Crystal  Space group  System  Method  Remark  Result  measured
As2 Ca1 Mn2  P-3m1  -2% equibiaxial strain in (0001)  SevenNet-0 (machine-learned potential)  -  V/N 18.8 Å³ per atom  -
C1 N1 Nb2  R-3m  -  PBEsol  -  density of electronic states g(E) within roughly 0.2 eV on either side of the Fermi level 0.312 states/eV per atom; average Fermi velocity 7.239 10⁵ m/s  -
F6 K1 Rb1 Rh1  F-43m  -  r2SCAN  -  magnetic moment 0.11 μB/atom  -
O4 Ti1 Zr1  Cmmm  [010] axis strained uniaxially by +2.25%  PBEsol  -  V/N 11.7 Å³ per atom  -
TiSO5  Pnma  -0.8% biaxial strain in the (100) plane  PET-OMAD-S (machine-learned potential)  -  E(ε) − E(0) 0.927 meV per atom; half-trace of the in-plane stress tensor (compression negative) -1.372 GPa  -
Bi2Te3  R-3m  +1.6% biaxial strain in the (0001) plane  GFN1-xTB (tight binding)  -  V/N 30.5 Å³ per atom  unstrained Bi2Te3 (R-3m): volume = 33.95 Å³/atom (diffraction)
Ge1 Sb2 Se1 Te3  -  2D sheet  PW91  -  calculated VBM–CBM gap 0.20 eV  -
C1 Pt1 Si1 Sn1  R3m  -  rev-vdW-DF2  -  theoretical density 8.960 g/cm3; mean nearest-neighbour (NN) spacing 2.118 Å; lattice parameter a 3.296 Å; cell length c 41.83 Å; mean first-shell distance ⟨R⟩ for the Pt site 2.440 Å  -
Co1 Fe3 Ni1  Fmm2  -  PBE  -  density of electronic states g(E) within roughly 0.2 eV on either side of the Fermi level 0.749 states/eV per atom; degree of spin polarisation around E<sub>F</sub> -48.66 %; largest atomic spin magnetic moment 2.598 Bohr magnetons  -
O8 Si2 Sn1 Ti1  P3  P3 chemical order, 50% hetero-pairs  PBEsol  doubtful: it includes the strain energy of another functional's geometry  energy per atom referenced to the P3-ordered phase with 25% unlike pairs -10.04 meV per atom  -
Ag3 Au1 Cu2 Sn2  Amm2  -  LAK  -  density of electronic states g(E) within roughly 0.2 eV on either side of the Fermi level 0.277 states/eV per atom  -
Sc2InGaO6  R3  -2.25% biaxial strain in the (0001) plane  PBEsol  -  conduction-band effective mass 0.51 m_0  -
Ge1 Sn1  I-4m2  [110] axis strained uniaxially by +1.2%  PBEsol  -  density of electronic states g(E) within roughly 0.2 eV on either side of the Fermi level 0.434 states/eV per atom; average Fermi velocity 12.60 10⁵ m/s; uniaxial tensile stress (negative in compression) 1.292 GPa  -
Ta12Pt2AgAl  P2/m  -  LAK  -  V/N 18.0 Å³ per atom  -
Mo1 S3 Se1 Ti1  P3m1  -  optB88-vdW  -  E<sub>form</sub> -1.13 eV/atom  -
As1 In4 P2 Sb1  Cm  -  WC  doubtful: it includes the strain energy of another functional's geometry  E<sub>form</sub> -0.14 eV/atom  -
Al1 Li1 S2  P3m1  -  WC  -  conduction-band effective mass 0.26 m_0  -
Al3 As2 Sb1  Cm  -  LAK  -  calculated VBM–CBM gap 1.45 eV  -
Au2 Ca1 Hf1 Sn4  P4/mmm  -  rSCAN  -  density of electronic states g(E) within roughly 0.2 eV on either side of the Fermi level 0.459 states/eV per atom  -
In2Bi2Te3  R-3m  on the lattice of Al2Bi2Te3  PBE+D3(BJ)  -  density of electronic states g(E) within roughly 0.2 eV on either side of the Fermi level 0.418 states/eV per atom  -
N3 Ti1 Zr2  P2/m  -  LDA  -  density of electronic states g(E) within roughly 0.4 eV on either side of the Fermi level 0.399 states/eV per atom  -
perovskite KZnF3  Pm-3m  -2.25% uniaxial strain along [001]  r2SCAN  -  E(ε) − E(0) 2.971 meV per atom; uniaxial tensile stress (negative in compression) -3.112 GPa  -
Hf1 S2 Se2 Zr1  P-3m1  +2% equibiaxial strain in (0001), other strain components zero  HSEsol  -  calculated direct gap E<sub>g</sub>,dir 1.796 eV  -
In2 N5 Sc2 Y1  Amm2  -  PBE  doubtful  hole effective mass m<sub>h</sub>* harmonically averaged over directions 0.330 m_0  -
Fe1 K1 O6 V2  P4mm  -  PBE+U  -  E<sub>form</sub> -2.12 eV/atom  -
Pt2GeSi  Pmn21  -  PET-OMat-S (machine-learned potential)  without LO-TO splitting  highest-frequency Γ mode without LO–TO splitting 384 cm-1  -
Ru2GeSi  P21  +1.5% biaxial strain in the (001) plane, other dimensions held  PBEsol  -  mean nearest-neighbour (NN) spacing 2.422 Å; shortest Ge–X distance (X in the first shell) 2.441 Å; longest Ge bond length in the first coordination shell 3.018 Å  -
NbTaSi2  Pmm2  -  PBEsol  -  V/N 15.6 Å³ per atom  -
orthorhombic LaScO<sub>3</sub>  Pnma  -  SevenNet-0 (machine-learned potential)  -  V/N 13.6 Å³ per atom  volume = 13.31 Å³/atom (diffraction)
ZrAuSiAs  P4/nmm  -  LDA  -  density of electronic states g(E) within roughly 0.2 eV on either side of the Fermi level 0.220 states/eV per atom  -
zinc-blende MoN  -  -  rSCAN  doubtful: it includes the strain energy of another functional's geometry  energy relative to the WC-type phase 273.4 meV per atom  -
cubic BaRuO<sub>3</sub>  -  lattice parameters set to BaFeO<sub>3</sub> values  RPBE  doubtful  density of electronic states g(E) within roughly 0.2 eV on either side of the Fermi level 0.505 states/eV per atom; largest atomic spin magnetic moment 1.219 Bohr magnetons  -